First-principles data

* elpasolite AlF6K2Li (Fm-3m): DFT (PBE) calculated band gap 7.5 eV
* LiSiP (Cmcm): HSEsol calculated band gap 0.0 eV
* InSe3Si (C2/m): DD-RSH-CAM with spin-orbit coupling calculated band gap 2.1 eV
* CCaO3 (R32): HSE06 hybrid DFT calculated band gap 7.0 eV
* INa2NiO6 (P21/c): r2SCAN+U calculated band gap 0.0 eV
* LiMoO2 (P-1): HSEsol calculated band gap 1.8 eV
* N2OSi2 (Cmc21): DD-r2SCANH calculated band gap 8.1 eV
* BaRa4S5 (P63/mmc): HSE06 hybrid DFT calculated band gap 3.2 eV
* YH2 (Cmce): DFT (PBE) calculated band gap 0.0 eV
* In2PdSe4 (C2/m): HSE06 hybrid DFT calculated band gap 1.2 eV
* ClCrS (F-43m): DFT (PBE) calculated band gap 1.1 eV
* Sr3Ga2O5(OH)2·2H2O (C2), no spin: r2SCAN+rVV10 calculated band gap 2.7 eV
* F2Mn (P42/nmc): r2SCAN+U calculated band gap 4.1 eV [expt.: F2Mn (rutile, P42/mnm): band gap = 9.0 eV]
* half-Heusler BiGdPd: HSE06 hybrid DFT calculated band gap 0.3 eV [expt.: band gap = 0.08 eV (polycrystal, Arrhenius slope of high-temperature resistivity)]
* F6LiNaNi2 (R3): r2SCAN+U calculated band gap 5.1 eV
* FeS (P42/mmc): r2SCAN meta-GGA calculated band gap 0.8 eV [expt.: FeS (phase not stated): band gap = 0.1 eV]
* As2CdMg2 (Cm): HSE06 hybrid DFT calculated band gap 0.8 eV
* CuI2O2Ta (Cmcm): r2SCAN+rVV10 calculated band gap 0.0 eV
* RbAuTe (Pmma): HSEsol calculated band gap 1.5 eV
* N2Sr (I4/mmm): HSE06 hybrid DFT calculated band gap 0.9 eV
* AlNbRuV (F-43m): DFT (PBE) calculated band gap 0.0 eV
* Ag4O4Si (P42/n): r2SCAN meta-GGA calculated band gap 1.0 eV
* Li2LuO4Sc (P21/m): HSE06 hybrid DFT calculated band gap 6.0 eV
* Co2S3 (R-3c): HSE06 hybrid DFT calculated band gap 0.8 eV
* CaMg2O6Te (R3): HSE06 hybrid DFT calculated band gap 5.0 eV
* CuLi2O2 (Immm): r2SCAN meta-GGA calculated band gap 1.3 eV
* RuP4H4 (C2/c): r2SCAN meta-GGA calculated band gap 1.6 eV
* Br2O3Si2 (P321): HSE06 hybrid DFT calculated band gap 6.2 eV
* ClMg2N (P3m1): HSE06 hybrid DFT calculated band gap 3.0 eV
* BaF2·H2O (Imm2): r2SCAN+rVV10 calculated band gap 7.1 eV
* AsIYb2 (P63/mmc): r2SCAN meta-GGA calculated band gap 0.0 eV
* zinc-blende ILi (F-43m): HSE06 hybrid DFT calculated band gap 5.5 eV [expt.: ILi (Fm-3m): band gap = 5.9 eV]